Ba$_{2}$CoO$_{6}$P (space group Fm$\bar{3}$m), on the lattice of Sr2CoPO6; MACE-MPA-0 (machine-learned potential); elastic tensor component C$_{11}$: 197.6 GPa; elastic tensor component C$_{12}$: 215.4 GPa; elastic tensor component C$_{44}$: 137.9 GPa
CClSb (space group I4mm); rVV10; elastic tensor component C$_{11}$: 6.13 GPa; elastic tensor component C$_{12}$: 8.25 GPa; elastic tensor component C$_{13}$: 2.20 GPa; elastic tensor component C$_{33}$: 21.71 GPa; elastic tensor component C$_{44}$: -2.46 GPa
Mn-Co-Ni compound Mn$_{4}$Co$_{3}$Ni (space group P4/mmm); MEAM (force field); elastic tensor component C$_{11}$: 148.7 GPa; elastic tensor component C$_{12}$: 197.3 GPa; elastic tensor component C$_{13}$: 165.1 GPa; elastic tensor component C$_{33}$: 194.7 GPa; elastic tensor component C$_{44}$: 91.34 GPa
Mn-Pt-Co-Sn compound MnPtCoSn (space group F$\bar{4}$3m); PBEsol (remark: doubtful: the cell is unstable against strain in DFT); elastic tensor component C$_{11}$: 123.0 GPa; elastic tensor component C$_{12}$: 197.9 GPa; elastic tensor component C$_{44}$: 81.18 GPa
GeMgO$_{4}$Zn$_{2}$ (space group I$\bar{4}$2m); MACE-MPA-0 (machine-learned potential); elastic tensor component C$_{11}$: 132.0 GPa; elastic tensor component C$_{12}$: 95.88 GPa; elastic tensor component C$_{13}$: 93.92 GPa; elastic tensor component C$_{33}$: 124.5 GPa; elastic tensor component C$_{44}$: -620.8 GPa
CuAlTe$_{2}$ (copper aluminum telluride) (space group P4$_{2}$/m); PET-OMat-S (machine-learned potential); elastic tensor component C$_{11}$: 10.67 GPa; elastic tensor component C$_{12}$: 3.09 GPa; elastic tensor component C$_{13}$: 1.88 GPa; elastic tensor component C$_{33}$: 23.52 GPa; elastic tensor component C$_{44}$: -1.15 GPa
Nd$_{2}$S$_{2}$Te (space group I4/mmm); PET-OMat-S (machine-learned potential); elastic tensor component C$_{11}$: 64.42 GPa; elastic tensor component C$_{12}$: 36.80 GPa; elastic tensor component C$_{13}$: 18.25 GPa; elastic tensor component C$_{33}$: 73.10 GPa; elastic tensor component C$_{44}$: -24.15 GPa
MnC4N6 (space group P42/mnm); r²SCAN (remark: not the ground state); elastic tensor component C$_{11}$: 18.95 GPa; elastic tensor component C$_{12}$: 22.11 GPa; elastic tensor component C$_{13}$: 38.34 GPa; elastic tensor component C$_{33}$: 165.5 GPa; elastic tensor component C$_{44}$: 4.23 GPa; largest on-site spin moment: 4.500 μ_B; vs observed: MnC4N6 (Pnnm): ordered moment 4.61 μB (for Mn, neutron powder diffraction)
HfSeI2 (space group R3m); r²SCAN (remark: doubtful: the cell is unstable against strain in DFT); elastic tensor component C$_{11}$: 30.74 GPa; elastic tensor component C$_{12}$: 38.92 GPa; elastic tensor component C$_{13}$: 6.98 GPa; elastic tensor component C$_{33}$: 11.50 GPa; elastic tensor component C$_{44}$: 8.95 GPa
La-Pt-Ga compound LaPt$_{2}$Ga$_{2}$ (space group P4/nmm); PBEsol (remark: doubtful: the cell is unstable against strain in DFT); elastic tensor component C$_{11}$: 146.2 GPa; elastic tensor component C$_{12}$: 97.23 GPa; elastic tensor component C$_{13}$: 130.8 GPa; elastic tensor component C$_{33}$: 166.6 GPa; elastic tensor component C$_{44}$: 46.82 GPa
CrIr$_{2}$Ge (chromium iridium germanide) (space group Fm$\bar{3}$m); r²SCAN (remark: doubtful: the cell is unstable against strain in DFT); elastic tensor component C$_{11}$: 189.9 GPa; elastic tensor component C$_{12}$: 276.3 GPa; elastic tensor component C$_{44}$: 98.34 GPa
Cs-In-Tl-Bi compound CsInTlBi (space group R3m); MACE-MPA-0 (machine-learned potential); elastic tensor component C$_{11}$: 20.57 GPa; elastic tensor component C$_{12}$: 12.73 GPa; elastic tensor component C$_{13}$: 9.80 GPa; elastic tensor component C$_{33}$: 13.82 GPa; elastic tensor component C$_{44}$: 7.94 GPa
Ag2Fe2TiSe6 (space group P-31m); MACE-MPA-0 (machine-learned potential) (remark: doubtful: it relaxed to a cell whose proportions differ from the given one's by over 8%); elastic tensor component C$_{11}$: 65.23 GPa; elastic tensor component C$_{12}$: 41.69 GPa; elastic tensor component C$_{13}$: 46.61 GPa; elastic tensor component C$_{33}$: 54.89 GPa; elastic tensor component C$_{44}$: -2.00 GPa
Sr-Zn-Ga-Pb compound Sr$_{2}$Zn$_{3}$Ga$_{4}$Pb (space group P$\bar{4}$m2); PET-MAD-S 1.6 (machine-learned potential); elastic tensor component C$_{11}$: 83.54 GPa; elastic tensor component C$_{12}$: 26.20 GPa; elastic tensor component C$_{13}$: 37.69 GPa; elastic tensor component C$_{33}$: 89.14 GPa; elastic tensor component C$_{44}$: -43.99 GPa
Al4NbGa3 (space group I4/mmm); PET-OMat-S (machine-learned potential); elastic tensor component C$_{11}$: 110.1 GPa; elastic tensor component C$_{12}$: 24.24 GPa; elastic tensor component C$_{13}$: 63.67 GPa; elastic tensor component C$_{33}$: 136.8 GPa; elastic tensor component C$_{44}$: 36.63 GPa
SnZn3Se3Te (space group R3m); MACE-MPA-0 (machine-learned potential); elastic tensor component C$_{11}$: 60.59 GPa; elastic tensor component C$_{12}$: 32.55 GPa; elastic tensor component C$_{13}$: 32.60 GPa; elastic tensor component C$_{33}$: 77.38 GPa; elastic tensor component C$_{44}$: -9.48 GPa
Mo-Pt-Ag-Al compound MoPtAgAl (space group F$\bar{4}$3m); PBEsol (remark: doubtful: the cell is unstable against strain in DFT); elastic tensor component C$_{11}$: 178.2 GPa; elastic tensor component C$_{12}$: 193.2 GPa; elastic tensor component C$_{44}$: 92.54 GPa
Hg2CaGe (space group Fm-3m); PBEsol (remark: doubtful: the cell is unstable against strain in DFT); elastic tensor component C$_{11}$: 51.99 GPa; elastic tensor component C$_{12}$: 57.82 GPa; elastic tensor component C$_{44}$: 18.25 GPa
Pt-Ir-Al compound PtIr$_{3}$Al$_{4}$ (space group Im$\bar{3}$m); PBEsol (remark: doubtful: the cell is unstable against strain in DFT); elastic tensor component C$_{11}$: 149.8 GPa; elastic tensor component C$_{12}$: 277.0 GPa; elastic tensor component C$_{44}$: 122.1 GPa
CdHfN2 (space group P3m1), on the lattice of ZnHfN2; LDA; elastic tensor component C$_{11}$: 480.7 GPa; elastic tensor component C$_{12}$: 226.2 GPa; elastic tensor component C$_{13}$: 256.4 GPa; elastic tensor component C$_{33}$: 506.7 GPa; elastic tensor component C$_{44}$: -116.0 GPa
AlIn$_{4}$N$_{4}$Sb (space group R3m); PET-MAD-S 1.6 (machine-learned potential); elastic tensor component C$_{11}$: 157.7 GPa; elastic tensor component C$_{12}$: 79.68 GPa; elastic tensor component C$_{13}$: 22.61 GPa; elastic tensor component C$_{33}$: 99.45 GPa; elastic tensor component C$_{44}$: -9.03 GPa
Cu (space group Im-3m); HSE03; elastic tensor component C$_{11}$: 120.5 GPa; elastic tensor component C$_{12}$: 126.5 GPa; elastic tensor component C$_{44}$: 92.55 GPa
Mn-Fe-Hf-Ga compound MnFeHfGa$_{2}$ (space group I$\bar{4}$m2); LDA (remark: doubtful: the cell is unstable against strain in DFT); elastic tensor component C$_{11}$: 131.8 GPa; elastic tensor component C$_{12}$: 237.2 GPa; elastic tensor component C$_{13}$: 127.0 GPa; elastic tensor component C$_{33}$: 246.6 GPa; elastic tensor component C$_{44}$: 79.33 GPa
GaScO3 (space group R3m); PBEsol (remark: doubtful: the cell is unstable against strain in DFT); elastic tensor component C$_{11}$: 247.0 GPa; elastic tensor component C$_{12}$: 243.1 GPa; elastic tensor component C$_{13}$: 73.39 GPa; elastic tensor component C$_{33}$: 279.0 GPa; elastic tensor component C$_{44}$: 54.10 GPa
KInO$_{2}$ (potassium indium oxide) (space group R$\bar{3}$m), on the lattice of AgInO2; LDA; elastic tensor component C$_{11}$: 214.3 GPa; elastic tensor component C$_{12}$: 93.03 GPa; elastic tensor component C$_{13}$: 147.3 GPa; elastic tensor component C$_{33}$: 448.4 GPa; elastic tensor component C$_{44}$: -95.36 GPa
Ti$_{2}$Pd$_{4}$Ni$_{2}$B (titanium palladium nickel boride) (space group I4/mmm); PBEsol (remark: doubtful: the cell is unstable against strain in DFT); elastic tensor component C$_{11}$: 146.2 GPa; elastic tensor component C$_{12}$: 288.4 GPa; elastic tensor component C$_{13}$: 167.7 GPa; elastic tensor component C$_{33}$: 235.7 GPa; elastic tensor component C$_{44}$: -24.34 GPa
Pt-Sn compound Pt$_{3}$Sn (space group Fm$\bar{3}$m); PET-MAD-S 1.6 (machine-learned potential) (remark: doubtful: the cell is unstable against strain in DFT); elastic tensor component C$_{11}$: 133.4 GPa; elastic tensor component C$_{12}$: 210.1 GPa; elastic tensor component C$_{44}$: 62.46 GPa
Ca$_{4}$AuO$_{5}$ (calcium gold oxide) (space group I4/m); MACE-MPA-0 (machine-learned potential); elastic tensor component C$_{11}$: 120.6 GPa; elastic tensor component C$_{12}$: 117.9 GPa; elastic tensor component C$_{13}$: 75.57 GPa; elastic tensor component C$_{33}$: 179.6 GPa; elastic tensor component C$_{44}$: 59.40 GPa
Cs$_{2}$TlCl$_{5}$ (cesium thallium chloride) (space group I4mm); PET-OMat-S (machine-learned potential); elastic tensor component C$_{11}$: 12.27 GPa; elastic tensor component C$_{12}$: 5.97 GPa; elastic tensor component C$_{13}$: 5.63 GPa; elastic tensor component C$_{33}$: 11.54 GPa; elastic tensor component C$_{44}$: -1.58 GPa
CaAl$_{2}$Te$_{4}$ (calcium aluminum telluride) (space group P$\bar{4}$2m); PBEsol; elastic tensor component C$_{11}$: 35.57 GPa; elastic tensor component C$_{12}$: 33.82 GPa; elastic tensor component C$_{13}$: 17.63 GPa; elastic tensor component C$_{33}$: 34.77 GPa; elastic tensor component C$_{44}$: -2.81 GPa
YAuTe$_{2}$ (yttrium gold telluride) (space group P$\bar{3}$m1), on the lattice of YAgTe2; PBEsol; elastic tensor component C$_{11}$: 83.83 GPa; elastic tensor component C$_{12}$: 43.12 GPa; elastic tensor component C$_{13}$: 48.71 GPa; elastic tensor component C$_{33}$: 105.0 GPa; elastic tensor component C$_{44}$: 2.85 GPa
VTaMnGe (vanadium tantalum manganese germanide) (space group F$\bar{4}$3m); MACE-MPA-0 (machine-learned potential); elastic tensor component C$_{11}$: 152.1 GPa; elastic tensor component C$_{12}$: 152.1 GPa; elastic tensor component C$_{44}$: 20.62 GPa